DFT results

## YBO$_{2}$Se (Cmc2$_{1}$)
SG4 results
V/N: 19.1 A^3/atom

## Pt-Ni-Pb compound Pt$_{2}$Ni$_{3}$Pb$_{4}$ (P3m1), -0.75% biaxial strain in the (0001) plane
SevenNet-0 (machine-learned potential) results
V/N: 19.6 A^3/atom

## CSe$_{2}$ (Pbcn)
PET-OMat-S+D3(BJ) (machine-learned potential) results
V/N: 29.1 A^3/atom

## In$_{2}$AlGaS$_{4}$ (indium aluminum gallium sulfide) (C2), C2 order with 33% unlike pairs
r²SCAN results
V/N: 24.8 A^3/atom

## BaGeF (R-3m)
PET-MAD-S 1.6 (machine-learned potential) results
V/N: 23.8 A^3/atom

## Fe-Co-Pd-Ni compound Fe$_{4}$Co$_{2}$PdNi (P4mm), -1% uniaxial strain along [110]
MACE-MPA-0 (machine-learned potential) results
remark: doubtful: it relaxed to a cell whose proportions differ from the given one's by over 8%
V/N: 12.3 A^3/atom

## Mg-Zn-In-Ga compound Mg$_{12}$Zn$_{2}$In$_{3}$Ga (P$\bar{6}$), +3% biaxial strain in the (10-10) plane
PET-OMat-S (machine-learned potential) results
V/N: 22.2 A^3/atom

## La$_{4}$Ti$_{3}$O$_{12}$ (lanthanum titanium oxide) (R$\bar{3}$)
PET-OMat-S (machine-learned potential) results
V/N: 12.6 A^3/atom
measured: volume 12.33 Å³/atom (diffraction)

## W$_{3}$NbS$_{4}$Se$_{4}$ (Imm2), +2% uniaxial strain along [001]
r²SCAN+D3(BJ) results
V/N: 19.9 A^3/atom

## Rh4Ni5 (I4/mmm)
GGA-PBEsol results
V/N: 11.9 A^3/atom

## W$_{2}$TaS$_{2}$Se$_{4}$ (P3m1)
r²SCAN+D3(BJ) results
V/N: 20.7 A^3/atom

## TiMg$_{2}$SiN$_{4}$ (Pmn2$_{1}$)
PET-MAD-S 1.6 (machine-learned potential) results
V/N: 11.5 A^3/atom